Simulation summary

When TiWSe (P4/nmm) is calculated with r²SCAN, the volume is 18.0 Å³ per atom.
We ran r²SCAN on TmTaB4 (P6/mmm) and found that its volume is 10.1 Å³ per atom.
When Sr6CaZr(BO3)6 (R-3) is calculated with HSE, the volume is 13.1 Å³ per atom.
When monoclinic Sc3Te2S2 (C2/m) is calculated with r2SCAN+rVV10, the volume is 23.5 Å³ per atom.
When rhombohedral CdAl4As4Se (R3m) is calculated with r2SCAN+rVV10, the volume is 23.6 Å³ per atom.
We ran r²SCAN on tetragonal RbHI2 (I4/mcm) and found that its volume is 38.2 Å³ per atom.
We ran r²SCAN on AgCuZnGeTe4 (I-4) and found that its volume is 28.8 Å³ per atom.
When rhombohedral HgGa4P4Se (R3m) is calculated with r2SCAN+rVV10, the volume is 21.4 Å³ per atom.
When triclinic Ag2HgSiSe2S2 (P1) is calculated with r2SCAN+rVV10, the volume is 23.2 Å³ per atom.
We ran r²SCAN on monoclinic Cs2N2F (C2/m) and found that its volume is 26.3 Å³ per atom.
When tetragonal CuZn2GaS4 (copper zinc gallium sulfide) (I-4) is calculated with HSE, the volume is 19.4 Å³ per atom. Measurements on CuZn2GaS4 (I-42m) find a volume of 19.03 Å³/atom (299 K, diffraction).
We ran r²SCAN on monoclinic Ti5VC3 (titanium vanadium carbide) (C2/m) and found that its volume is 12.8 Å³ per atom.
When monoclinic Pd-Bi compound PdBi (P21/c) is calculated with GGA-PBEsol, the volume is 20.8 Å³ per atom. In the lab, PdBi (P63/mmc) shows a volume of 22.04 Å³/atom (diffraction).
When tetragonal Sr2ZrNb4O9 (strontium zirconium niobium oxide) (P4/mmm) is calculated with r²SCAN, the volume is 13.3 Å³ per atom.
When orthorhombic La2InSi2 (lanthanum indium silicide) (Pbam) is calculated with r2SCAN+rVV10, the volume is 25.3 Å³ per atom.
When tetragonal NbSiO4 (I41/amd) is calculated with r²SCAN, the volume is 10.7 Å³ per atom.